Simulation summary

Experiment gives SnGa4Se7 (Pc) a band gap of 2.55 eV. Calculations on SnGa4Se7 (space group Pc) with r2SCAN+rVV10, corrected for spin-orbit coupling yield a calculated Eg^dir of 2.15 eV. Calculations on rock-salt BaTe (space group Fm-3m) with B3LYP yield a calculated Eg^dir of 3.30 eV.